Computed values

Q: What does PBE+D3(BJ) give for alpha-SnO [P4/nmm] (+1% biaxial strain in the (001) plane)?
A: The atomic volume is 17.7 A^3/atom.
Experimentally, unstrained SnO (P4/nmm) has a volume of 17.46 Å³/atom (diffraction).

Q: What does optB86b-vdW give for cristobalite-type boron arsenate ((001) biaxial strain, ε = -1.5%)?
A: The atomic volume is 11.3 A^3/atom.
As measured, unstrained BAsO4 (I-4) has a volume of 11.26 Å³/atom (diffraction).

Task: estimate the PET-OMat-S+D3(BJ) (machine-learned potential) result for trigonal Mo4Se5Te3 [P3m1] ((0001) biaxial strain, ε = +2.4%).
Answer: atomic volume 22.1 A^3/atom

Task: estimate the CHGNet 0.3.0 (machine-learned potential) result for rhombohedral TaV2MoO6 [R3] (+0.5% [0001] uniaxial strain) (remark: doubtful: it relaxed to a cell whose proportions differ from the given one's by over 8%).
Answer: atomic volume 12.1 A^3/atom

Q: What does vdW-DF-cx give for rhombohedral bismuth monotelluride [R-3m] ((0001) biaxial strain, ε = +1%)?
A: The atomic volume is 33.1 A^3/atom.
Measurements on unstrained BiTe (P-3m1) find a volume of 33.89 Å³/atom (diffraction).

Task: estimate the GGA-PBEsol result for trigonal HfZrCN [P3m1].
Answer: atomic volume 12.1 A^3/atom

Q: What does MACE-MPA-0 (machine-learned potential) give for hexagonal Hf4ZnPbC2 [P-6m2]?
A: The atomic volume is 17.2 A^3/atom.

Q: What does CHGNet 0.3.0 (machine-learned potential) give for wurtzite mercury telluride [P6_3mc]?
A: The atomic volume is 36.9 A^3/atom.
In the lab, HgTe (F-43m) shows a volume of 34.01 Å³/atom (diffraction).

Q: What does PET-MAD-S 1.6 (machine-learned potential) give for monoclinic Li4HfCO6 [C2] (16 GPa)?
A: The atomic volume is 8.9 A^3/atom.

Q: What does GGA-PBE give for tetragonal PbCaFe2O6 [P4/mmm]?
A: The atomic volume is 11.3 A^3/atom.

Task: estimate the MACE-MPA-0+D3(BJ) (machine-learned potential) result for hexagonal AlB3N4 [P-6m2] (2 GPa).
Answer: atomic volume 10.1 A^3/atom

Q: What does r²SCAN give for orthorhombic B3N2As [Imm2]?
A: The atomic volume is 8.2 A^3/atom.

Q: What does PET-OMat-S (machine-learned potential) give for cubic OsRhAl2 [Fm-3m]?
A: The atomic volume is 13.6 A^3/atom.

Task: estimate the GGA-PBEsol result for cubic Ge4SeS3 [Pm-3m].
Answer: atomic volume 19.6 A^3/atom

Task: estimate the MACE-MPA-0+D3(BJ) (machine-learned potential) result for trigonal W2SeTe3 [P3m1] (6 GPa).
Answer: atomic volume 21.5 A^3/atom

Q: What does PET-OMat-S (machine-learned potential) give for trigonal MgZn5O6 [P3m1] ((0001) biaxial strain, ε = +1%)?
A: The atomic volume is 12.5 A^3/atom.

Q: What does GGA-PBEsol give for L12 PdCu3 [Pm-3m]?
A: The atomic volume is 12.2 A^3/atom.
In experiments on it, the volume is 12.56 Å³/atom (diffraction).

Task: estimate the PET-OMat-S (machine-learned potential) result for rock-salt tin monosulfide [Fm-3m].
Answer: atomic volume 25.0 A^3/atom
Experimentally, SnS (Fm-3m) has a volume of 24.39 Å³/atom (diffraction).

Task: estimate the r²SCAN result for orthorhombic CsCu2Br3 [Cmcm] ((001) biaxial strain, ε = -3.6%) (remark: doubtful: it relaxed to a cell whose proportions differ from the given one's by over 8%).
Answer: atomic volume 29.5 A^3/atom
In the lab, unstrained CsCu2Br3 (Cmcm) shows a volume of 29.52 Å³/atom (diffraction).

Task: estimate the PET-OMAD-S (machine-learned potential) result for tetragonal Zr2NS [P4/mmm].
Answer: atomic volume 14.6 A^3/atom

Task: estimate the GGA-PBE result for rhombohedral Ni4AuCuSn2 [R-3m] ((10-10) biaxial strain, ε = -3.6%).
Answer: atomic volume 14.0 A^3/atom

Q: What does GGA-PBEsol give for LiScCo4Se8 [F-43m]?
A: The atomic volume is 18.9 A^3/atom.

Task: estimate the GGA-PBEsol result for trigonal MgCdSnO3 [P3m1].
Answer: atomic volume 15.3 A^3/atom

Q: What does LDA give for ZnTe [P63mc]?
A: The atomic volume is 28.0 A^3/atom.
When ZnTe (F-43m) is measured, the volume is 28.22 Å³/atom (diffraction).

Q: What does SevenNet-0 (machine-learned potential) give for tetragonal Co2PdSi6 [I4/mmm]?
A: The atomic volume is 14.0 A^3/atom.

Task: estimate the PET-MAD-S 1.6 (machine-learned potential) result for Sc2GaN3 [P4/mmm].
Answer: atomic volume 10.8 A^3/atom

Q: What does PET-OMat-S (machine-learned potential) give for orthorhombic Re2MoO9 [Cmmm]?
A: The atomic volume is 15.1 A^3/atom.

Q: What does r²SCAN give for ZrPN3 [Amm2]?
A: The atomic volume is 14.5 A^3/atom.

Task: estimate the GGA-PBE result for rock-salt rubidium hydride [Fm-3m].
Answer: atomic volume 27.6 A^3/atom
In the lab, it shows a volume of 27.50 Å³/atom (diffraction).

Task: estimate the LDA result for trigonal Zn2PCl [P3m1] ((0001) biaxial strain, ε = -3.6%).
Answer: atomic volume 19.8 A^3/atom

Q: What does bond-order (force field) give for trigonal CdZnTe2 [P3m1] (+0.8% [1-100] uniaxial strain)?
A: The atomic volume is 30.8 A^3/atom.

Task: estimate the PET-OMAD-S (machine-learned potential) result for cubic LuIn3 [Pm-3m].
Answer: atomic volume 23.2 A^3/atom
In the lab, it shows a volume of 23.59 Å³/atom (diffraction).